1. Co2Ni intermetallic [I41/amd], (001) face, 10.3 Å thick film: DFT (PBEsol) surface energy 2.8 J/m²
2. Y3Cu4Si2 (yttrium copper silicide) [C2/m], (001) face, 15.3 Å thick film: DFT (PBEsol) (remark: doubtful: the cells may differ in a second way, such as a distortion that only some of them made, so their differences needn't come from the stated change) surface energy 1.2 J/m²
3. rock-salt CdS [Fm-3m]: WC volume 20 Å³ per atom [expt.: CdS (F-43m): volume = 24.81 Å³/atom (diffraction)]
4. Co4AgAl5 [P4/mmm], (110) surface, 6.0 Å film: HISS theoretical band gap 0.0 eV